| formula | space group | case | functional | remark | result | lab value |
|---|---|---|---|---|---|---|
| trigonal SnZrSSe3 | P3m1 | - | r2SCAN+rVV10 | - | directionally averaged hole effective mass (harmonic mean) 1.072 m_e | - |
| tetragonal In2PAs | P-4m2 | - | LDA | - | bulk modulus K 60 GPa | - |
| monoclinic Ba2SiN2Cl2 | C2/m | keeping the Sr2SiN2Cl2 lattice | PBE | without LO-TO splitting | highest-frequency Γ mode without LO–TO splitting 1265 1/cm | - |
| PbH2 | Pnma | - | HSE06@PBE | - | computed minimum vertical band gap 1.594 eV | - |
| rhombohedral Ga2Se2Te | R-3m | - | LDA | - | bulk modulus K 50 GPa | - |
| rhombohedral Si7C4Ge3 | R3m | -2.25% equibiaxial strain in (0001) | PBEsol | - | average DOS within approximately ±0.4 eV of the Fermi level 0.250 states/eV per atom | - |
| cubic Ni3Mn | Pm-3m | -0.8% equibiaxial strain in (110) | LDA | - | total magnetic moment per atom 0.96 μB/atom | unstrained Ni3Mn (Cu3Au type, Pm-3m): saturation moment per atom = 1.1 μB (0 K, ordered) |
| Hf2S | P63/mmc | +1.5% biaxial strain in the (11-20) plane | PBE | - | unit-cell parameter a 3.410 Å; length of lattice vector c 11.97 Å; crystal density 10.87 g/cm³; average distance from each atom to its closest neighbor 2.647 Å; minimum first-shell coordination distance d_min of Hf 2.647 Å; longest Hf bond length in the first coordination shell 2.660 Å | unstrained Hf2S (P63/mmc): a = 3.377, c = 11.851 Å (powder, X-ray diffraction), density = 11 g/cm³ (x-ray) |